Simulation summary

Formula	Space group	Case	expt.	Theory	Remark	Calculated lowest direct bandgap [eV]
tetragonal BaTiO3	P4mm	-	smallest direct gap = 3.13 eV (tetragonal, single crystal, 298 K, from k^2 extrapolation, optical absorption edge)	r2SCAN0	-	4.88
BaEr2ZnO5	Pnma	-	-	B3LYP	4f levels left out	5.09
BaCuTeF	P4/nmm	-	band gap = 2.3 eV (P4/nmm, 298 K, bulk)	HSEsol	-	1.85
MgS	F-43m	on the r2SCAN structure	-	r2SCANh	-	4.72
Li2SiO3	Cmc21	on the r2SCAN structure	-	an optimally tuned hybrid	-	9.66
Ba3V4O13	C2/c	-	-	r2SCANh	-	4.38
demicheleite-(I) (bismuth sulfide iodide)	-	-	smallest direct gap = 1.63 eV (room-temperature photoluminescence peak)	HSE06	-	2.66
orthorhombic calcium dihydride	-	-	-	B3LYP	-	5.47
3R-copper indium oxide	-	-	-	r2SCAN+rVV10	-	1.20
omeiite (OsAs2)	-	using the r²SCAN-relaxed structure	-	DD-r2SCANH with spin-orbit coupling	-	1.27
Ba3MgNb2O9	P-3m1	-	-	B3LYP	-	4.82
AgPd(IO3)3	P-1	using the r²SCAN-relaxed structure	-	an optimally tuned hybrid with spin-orbit coupling	-	3.96
potassium triniobate (KNb3O8)	Cmcm	-	-	r2SCANh	-	4.11
CaTe2O5	P2_1/c	-	-	r2SCANh	-	4.77
mercury dichloride (HgCl2)	Pnma	at the r2SCAN+rVV10 geometry	optical gap = 4.45 eV (300 K, optical absorption edge)	G₀W₀@r2SCAN, plus r2SCAN's shift by spin-orbit coupling	-	5.17
Sr2SnSe5	P21212	on the r2SCAN+rVV10 structure	-	G₀W₀@r2SCAN, plus r2SCAN's shift by spin-orbit coupling	-	2.08
Ag2In2GeSe6	Cc	on the r2SCAN+rVV10 structure	optical gap = 1.55 eV (single crystal, 300 K, at fixed absorption level 300 cm-1, optical transmission)	HSE06	-	1.35
KY(TeO3)2	Pnma	-	-	HSEsol	-	4.15
tetragonal thallium monoselenide	I4/mcm	-	smallest direct gap = 0.99 eV (in the basal plane, polarised optical measurement)	r2SCAN-L	-	0.91
Tl2Te3	Cc	on the r2SCAN+rVV10 structure	Tl2Te3 (C2/c): band gap = 0.7 eV (single crystal, conductivity and Hall effect)	G₀W₀@r2SCAN	-	1.13
orthorhombic indium orthovanadate	-	-	-	PBE	-	3.04
tetrapotassium hexaniobate (K4Nb6O17)	Pna2_1	-	band gap = 3.4 eV (layered structure)	optB86b-vdW	-	2.87
Ba2SmInSe5	Cmc21	on the r2SCAN+rVV10 structure	-	PBEsol-1/2	4f levels left out	2.08
stibnite antimony(III) sulfide	Pnma	-	smallest direct gap = 1.72 eV (single crystal, direct, optical absorption)	r2SCAN-L	-	1.55
B1 rubidium fluoride	-	-	band gap = 10.4 eV	optB86b-vdW	-	5.79
CsPbI2Br	Pnma	on the r2SCAN+rVV10 structure	-	B3LYP	-	2.81
C-type lutetium(III) oxide	-	-	band gap = 5.5 eV (optical edge)	HSEsol	-	5.28
La4FeSb2Se10	Pbcm	at the r2SCAN+rVV10 geometry	-	HSE06	-	1.74
lorandite (TlAsS2)	-	-	band gap = 2.25 eV (lorandite, single crystal, polarized optical spectroscopy)	r2SCAN+D4	-	2.01
Na3VB6O13	P2_12_12_1	using the r²SCAN-relaxed structure	-	HSE06	it relaxed far from the starting structure	5.17
beta-dimagnesium silicide	-	-	smallest direct gap = 2.27 eV (antifluorite, E0 transition at k = 0, tentative assignment, electroreflectance)	revPBE	-	1.80
RbSn2Br5	I4/mcm	-	optical gap = 3.2 eV (powder, optical spectroscopy)	PBE0	-	4.01